formula & space group & system & expt. & method & remark & result \\
\hline
AuAl & P21/m & (010) surface, 8.7 Å film & - & DFT (PBE) & - & specific surface energy 1.0 J/m² \\
4H-Ag (0001) surface & #194 & 7.0 Å film & - & SCC-DFTB (tight binding) & - & density of electronic states g(E) within roughly 0.2 eV on either side of the Fermi level 0.375 states/eV per atom \\
ThCr2Si2-type BaPd2As2 (1 0 0) surface & - & 4.5 Å film & - & DFT (PBEsol) & - & mean distance to the closest neighbouring atom 2.589 Å; slab thickness d between the centres of the outermost atoms 2.430 Å; shortest interatomic distance d_min 2.474 Å \\
GaAl3As4 & R3m & (11-20) surface, 4.0 Å film & - & PBE+D3 & - & E_vac − E_VBM 5.4 eV \\
Ba2TiNbO6 & #225 & - & - & MACE-MPA-0 (machine-learned potential) & - & ΔHf -3.1 eV/atom \\
Mg2SnSiN4 (1 0 0) surface & #82 & 4.7 Å film & - & SevenNet-0 (machine-learned potential) & - & specific surface energy 1.5 J/m² \\
RbZnBr3 & #194 & - & - & PET-OMat-S (machine-learned potential) & - & C11 25.57 GPa; C12 9.57 GPa; C13 4.72 GPa; C33 37.37 GPa; C44 -2.39 GPa; largest normal-mode wavenumber at the simulation cell's Brillouin-zone center 186.1 cm⁻¹ \\
InSe & #160 & - & formation enthalpy = -118 kJ/mol (at 298 K) & PBE+D3 & doubtful: it includes the strain energy of another functional's geometry & ΔHf -0.5 eV/atom \\
AgCuIn4 & I422 & Mg substituting for Ag, 25% Mg & - & DFT (r2SCAN) & doubtful: differences from other cells or methods may come from unequal k-meshes, smearings or other settings & cell parameter a 6.834 Å; length of lattice vector c 5.445 Å \\
NaLiTaNbO6 & R3 & - & - & SevenNet-l3i5 (machine-learned potential) & - & bulk modulus B 89 GPa \\
4H-SnS2 & P63mc & sheet, 1 layer & SnS2 (P-3m1): ionisation energy = 6.54 eV & DFT-LDA & - & E_vac − E_VBM 6.9 eV \\
Sr2Cl3I & #187 & - & - & WC & - & theoretical energy band gap 3.0 eV \\
Al2MnCu (1 1 0) surface & #123 & 4.0 Å film & - & DFT (r2SCAN) & - & density of electronic states g(E) within roughly 0.2 eV on either side of the Fermi level 0.497 states/eV per atom; spin polarization around the Fermi energy -56.35 %; maximum spin magnetic moment on a single atom 3.510 Bohr magnetons \\
BGaAlP3 (0 1 0) surface & #44 & 7.2 Å film & - & DFT (PBEsol) & - & specific surface energy 1.0 J/m² \\
Ga3Al2N5 & #160 & neutral vacancy on the Al sublattice (V_Al) (site 2 of 2), 40-atom cell, from the pure elements & - & DFT (r2SCAN) & doubtful: two programs disagree under PBEsol & formation energy 8.8 eV \\
Sn4PbGe3Se8 & - & sheet & - & HSEsol & doubtful & E_vac − E_VBM 4.9 eV \\
ZrHf3N4 & #12 & - & - & MACE-MPA-0 (machine-learned potential) & - & elastic-constant Debye temperature TD 479.2 K \\
fcc Ti (1 1 1) surface & - & 14.2 Å film & bulk Ti (P63/mmc): band gap = 0 eV (a metal, no gap) & revPBE & - & theoretical energy band gap 0.0 eV \\
GeSiO4 (0 0 1) surface & #4 & 7.0 Å film & - & HSE06@PBE & - & EA 4.6 eV \\
MgSnO3 (0 0 1) surface & #12 & 18.1 Å film & - & DFT (PBEsol) & - & EA 5.1 eV \\
La4CrWO12 & #38 & - & - & DFT (PBEsol) & - & average nearest-neighbor distance around W (CN = 4) 1.780 Å \\
In2Al3P2As3 & R3m & (11-20) surface, 8.1 Å film & - & PET-OMat-S (machine-learned potential) & - & specific surface energy 0.6 J/m² \\
WReO6 & #123 & neutral vacancy on the Re sublattice (V_Re), 32-atom cell & - & DFT (PBE) & doubtful & density of electronic states g(E) within roughly 0.4 eV on either side of the Fermi level 0.432 states/eV per atom \\
ilmenite-type MgTiO3 (11-20) surface & - & 10.2 Å film & bulk MgTiO3 (geikielite, R-3): band gap = 3.7 eV & PBE0 & - & theoretical energy band gap 5.3 eV \\